DFT results

* epsilon-Ti2N (space group P42/mnm): TM mean atomic volume 12.3 Å³ per atom; vs experiment: volume = 12.37 Å³/atom (diffraction)
* ordered Ba0.5Sr0.5In0.25Ga0.75Al (space group I4mm, no. 107): HSE06 hybrid DFT mean atomic volume 27.6 Å³ per atom
* NaGeCl3 (space group R3c), +0.75% biaxial strain in the (0001) plane: DFT (PBEsol) mean atomic volume 27.4 Å³ per atom
* YSF (space group P-6m2, no. 187): DFT (PBEsol) mean atomic volume 16.3 Å³ per atom; vs experiment: YSF (P63/mmc): volume = 19.75 Å³/atom (diffraction)
* ordered Sr0.25Ca0.75S (space group R-3m, no. 166): DFT (PBEsol) mean atomic volume 23.4 Å³ per atom
* InTi7N2 (space group Fm-3m, no. 225): SevenNet-0 (machine-learned potential) mean atomic volume 14.8 Å³ per atom
* TiAgCuFr2S4 (space group C222, no. 21): PET-MAD-S 1.6+D3(BJ) (machine-learned potential) mean atomic volume 27.1 Å³ per atom
* AlCd3ScO6 (space group R3m, no. 160), at 4 GPa: r2SCAN meta-GGA mean atomic volume 13.0 Å³ per atom
* ordered W0.5Mo0.5SSe (space group P-6m2, no. 187): GFN1-xTB (tight binding) (remark: doubtful: it relaxed to a cell whose proportions differ from the given one's by over 8%) mean atomic volume 18.2 Å³ per atom
* AgV3 (space group Cmmm, no. 65): HSE12s (remark: doubtful: it relaxed to a cell whose proportions differ from the given one's by over 8%) mean atomic volume 14.1 Å³ per atom
* BeLiAs (space group P4/nmm, no. 129), +1.5% biaxial strain in the (100) plane: r²SCAN+D3(BJ) mean atomic volume 14.5 Å³ per atom; vs experiment: unstrained BeLiAs (P4/nmm): volume = 14.57 Å³/atom (diffraction)
* Pd2InAu (space group P4/mmm, no. 123): PET-OMat-S (machine-learned potential) mean atomic volume 17.3 Å³ per atom
* Pt5Zn (space group C2/m, no. 12): DFT-LDA mean atomic volume 14.4 Å³ per atom
* Ga2WV3C2 (space group P3m1, no. 156): r2SCAN meta-GGA mean atomic volume 12.1 Å³ per atom
* GaAu2BaGe (space group I-4m2, no. 119): HSE06 hybrid DFT mean atomic volume 23.3 Å³ per atom
* rock-salt InTe, -1.2% biaxial strain in the (111) plane: MACE-MPA-0 (machine-learned potential) mean atomic volume 30.9 Å³ per atom; vs experiment: unstrained InTe (Fm-3m): volume = 29.22 Å³/atom (diffraction)
* WNa3O3F3 (space group R3, no. 146): PET-OMat-S+D3(BJ) (machine-learned potential) mean atomic volume 13.5 Å³ per atom
* SnSr2BaN (space group P4/mmm, no. 123): LAK mean atomic volume 31.3 Å³ per atom
* ordered Cd0.5Zn0.5Te (space group P3m1, no. 156): DFT (PBEsol) mean atomic volume 31.1 Å³ per atom
* ordered HfSn0.5Ge0.5O4 (space group C222, no. 21): DFT (PBEsol) mean atomic volume 13.1 Å³ per atom
* ordered Mg1.5Zn0.5SiO4 (space group Cm, no. 8), +2% uniaxial strain along [001]: MACE-MPA-0 (machine-learned potential) mean atomic volume 9.2 Å³ per atom
* In4NP3 (space group P3m1, no. 156): MACE-MPA-0 (machine-learned potential) mean atomic volume 23.7 Å³ per atom
* Ga8In3Cd (space group P-4m2, no. 115): DFT (PBEsol) mean atomic volume 20.5 Å³ per atom
* Sn2ZnLa3 (space group P4/mmm, no. 123): DFT-LDA mean atomic volume 27.4 Å³ per atom